Calculated properties

GaAl3PAs3 (Amm2) | DFT (r2SCAN) | lowest ω_opt(Γ) (< 0 if imaginary): 76.86 cm-1 | isotropic average of the lattice thermal conductivity tensor at 300 K: 47.13 W/(m·K) | Tr(κL)/3 at 300 K with zero isotopic mass variance: 47.93 W/(m·K)
InGaAsBi (P3m1), on the lattice of InGaPBi | AM05 | lowest ω_opt(Γ) (< 0 if imaginary): 29.58 cm-1
Ti2IrSi2 (titanium iridium silicide) (Immm) | hybrid DFT (HSE06) | lowest ω_opt(Γ) (< 0 if imaginary): 134.0 cm-1
Ga2Al2AsSb3 (R3m), on the lattice of Ga2Al2PSb3 | DFT (r2SCAN) | lowest ω_opt(Γ) (< 0 if imaginary): 40.91 cm-1
Zr3Se5Te (P3m1) | rVV10 | lowest ω_opt(Γ) (< 0 if imaginary): 20.73 cm-1
Mg2CdZn2Te5 (magnesium cadmium zinc telluride) (I-4m2) | PET-OMAD-S (machine-learned potential) | lowest ω_opt(Γ) (< 0 if imaginary): 33.18 cm-1 | isotropic average of the lattice thermal conductivity tensor at 300 K: 5.865 W/(m·K) | κ_lat ⊥ c at 300 K: 6.865 W/(m·K) | Tr(κL)/3 at 300 K with zero isotopic mass variance: 6.004 W/(m·K)
Ba3Lu4O9 (barium lutetium oxide) (R3) | DFT (PBEsol) | lowest ω_opt(Γ) (< 0 if imaginary): 32.07 cm-1 | average electronic part of the relative permittivity: 4.402 | zero-frequency electronic refractive index (directional average): 2.098 | birefringence n∥ − n⊥ relative to the optic axis: 0.039
Cd3MgS3Te (R3m) | PET-OMAD-S (machine-learned potential) | lowest ω_opt(Γ) (< 0 if imaginary): 46.27 cm-1
antimonselite (antimony selenide), -1% biaxial strain in the (100) plane | PET-OMat-S+D3(BJ) (machine-learned potential) | lowest ω_opt(Γ) (< 0 if imaginary): 20.84 cm-1
CoPdAs (cobalt palladium arsenide) (F-43m), on the lattice of RuPdAs | DFT (PBEsol) | lowest ω_opt(Γ) (< 0 if imaginary): 169.5 cm-1
In2AlAs2Sb (Cm) | DFT (PBEsol) | lowest ω_opt(Γ) (< 0 if imaginary): 44.64 cm-1 | isotropic average of the lattice thermal conductivity tensor at 300 K: 10.90 W/(m·K) | Tr(κL)/3 at 300 K with zero isotopic mass variance: 10.93 W/(m·K)
ordered Ga0.5Al0.5N (Cm), +2.25% uniaxial strain along [100] | DFT (r2SCAN) | lowest ω_opt(Γ) (< 0 if imaginary): 158.6 cm-1 | average electronic part of the relative permittivity: 4.803 | zero-frequency electronic refractive index (directional average): 2.192 [experimental value: Ga0.5Al0.5N (alloy, P63mc): electronic permittivity = 4.4 (film, in the basal plane, infrared ellipsometry)]